Simulation summary

When Cd3STe2 (I-4m2) is calculated with Stillinger-Weber (force field), the volume is 31 Å³ per atom.
We ran GGA-PBE on Nb4Zn2AgAl6Si3 (Pmm2) and found that its volume is 16 Å³ per atom.
We ran r²SCAN on Mg2Cd4Te5S (Cm) and found that its volume is 33 Å³ per atom.
We ran GGA-PBE on InAlAsSb (Pmm2) and found that its volume is 30 Å³ per atom.
We ran GGA-PBEsol on InSc3O6 (R3) and found that its volume is 12 Å³ per atom.
We ran MACE-MPA-0+D3(BJ) (machine-learned potential) on potassium bismuthate (KBiO3) (R-3c) and found that its volume is 15 Å³ per atom.
We ran GGA-PBE on HgCd2SeTe2 (I-4m2) and found that its volume is 34 Å³ per atom.
We ran GFN1-xTB (tight binding) on Al2Ga2SbAs3 (Cmm2) and found that its volume is 24 Å³ per atom.
When ordered HgSe0.25S0.75 (P-43m) is calculated with SevenNet-0 (machine-learned potential), the volume is 28 Å³ per atom.
We ran PET-OMAD-S (machine-learned potential) on ScGa2 (Fd-3m) and found that its volume is 17 Å³ per atom. As measured, ScGa2 (Imma) has a volume of 18.06 Å³/atom (diffraction).
When Ni3Sn (Pmmn) is calculated with GGA-PBE, the volume is 13 Å³ per atom. As measured, Ni3Sn (Fm-3m) has a volume of 13.37 Å³/atom (diffraction).
When Co2NiSi6 (I4/mmm) is calculated with MACE-MPA-0 (machine-learned potential), the volume is 13 Å³ per atom.
We ran SevenNet-l3i5 (machine-learned potential) on HfZrO4 (P212121) and found that its volume is 12 Å³ per atom.
When niobium diarsenide (NbAs2) (I4/mmm) is calculated with GGA-PBEsol, the volume is 16 Å³ per atom. In the lab, NbAs2 (C2/m) shows a volume of 18.01 Å³/atom (295 K, diffraction).
We ran SevenNet-0 (machine-learned potential) on Pd4AgCuIn2 (Pm) and found that its volume is 17 Å³ per atom.
When hcp Y (P63/mmc) is calculated with GGA-PBEsol, the volume is 31 Å³ per atom. Experiment gives it a volume of 33.18 Å³/atom (diffraction).
When ordered Al0.625In0.125Ga0.25Te0.375Se0.625 (Pm) is calculated with MACE-MPA-0+D3(BJ) (machine-learned potential), the volume is 27 Å³ per atom.
We ran PET-OMAD-S (machine-learned potential) on ordered CdSe0.5S0.5 (Cm) and found that its volume is 26 Å³ per atom.
We ran SevenNet-l3i5 (machine-learned potential) on CoCuAl (F-43m) and found that its volume is 14 Å³ per atom.
We ran PET-OMat-S (machine-learned potential) on PbSnSSe (R3m) and found that its volume is 27 Å³ per atom.
We ran GGA-PBE on lead sesquioxide (Pb2O3) (P21/c) and found that its volume is 16 Å³ per atom. In the lab, it shows a volume of 15.28 Å³/atom (diffraction).
We ran optB88-vdW on WHf3S5Se3 (Pm) and found that its volume is 22 Å³ per atom.
When zinc blende Si0.5Ge0.5 is calculated with LDA, the volume is 21 Å³ per atom.
When Fe6Co4NiPt (C2/m) is calculated with PET-OMat-S (machine-learned potential), the volume is 12 Å³ per atom.
We ran LDA on ordered Hf0.5Ti0.5O2 (P2/c) and found that its volume is 12 Å³ per atom.
When indium antimonide (InSb) (I-4m2) is calculated with r²SCAN, the volume is 35 Å³ per atom. As measured, InSb (F-43m) has a volume of 34.12 Å³/atom (diffraction).
When AlPb (P4/mmm) is calculated with GGA-PBE, the volume is 25 Å³ per atom.
We ran GGA-PBE on lithium disulfide (LiS) (P63/mmc) and found that its volume is 16 Å³ per atom.
When WSTe (R3m) is calculated with optB86b-vdW, the volume is 21 Å³ per atom.
We ran MACE-MPA-0 (machine-learned potential) on t-hafnium oxide and found that its volume is 11 Å³ per atom. When HfO2 (P21/c) is measured, the volume is 11.53 Å³/atom (diffraction).
When Ga2PN (P-4m2) is calculated with PBE+D3, the volume is 16 Å³ per atom.
We ran r²SCAN on ordered Na0.75Li0.25CuO (Imm2) and found that its volume is 14 Å³ per atom.